## hexagonal Ti3Si5 (#189)
r²SCAN results
cell volume per atom: 14.2 A^3/atom

## trigonal InAl5P4As2 (#156)
GGA-PBEsol results
cell volume per atom: 22.0 A^3/atom

## orthorhombic WMoRu3Ir3 (#38)
GGA-PBEsol results
cell volume per atom: 14.0 A^3/atom

## tetragonal CsKLi2Te2 (#99)
HSE results
cell volume per atom: 33.5 A^3/atom

## In5As4Sb (I-4m2)
r²SCAN results
cell volume per atom: 29.8 A^3/atom

## tetragonal ordered InP0.4Sb0.6 (#119)
r²SCAN results
cell volume per atom: 31.2 A^3/atom

## tetragonal V2In (#139), uniaxial strain ∥ [001]: -1.5%
GGA-PBEsol results
cell volume per atom: 15.4 A^3/atom

## trigonal Mg3STe2 (#164), biaxially strained by +2% in the (10-10) plane
LDA+SOC results
cell volume per atom: 22.9 A^3/atom

## hexagonal-diamond Ge (#194), biaxially strained by -1.2% in the (11-20) plane
vdW-DF3-opt2 results
cell volume per atom: 22.8 A^3/atom
expt.: unstrained Ge (Fd-3m): volume = 22.63 Å³/atom (298 K, diffraction)

## tetragonal ordered Sr0.5Ca0.5O (#123)
SCAN+rVV10 results
cell volume per atom: 15.5 A^3/atom

## tetragonal Sr2Li2CoO2S2 (#139)
r²SCAN results
cell volume per atom: 16.1 A^3/atom

## trigonal MgZn3S3Te (#156)
r²SCAN results
cell volume per atom: 22.5 A^3/atom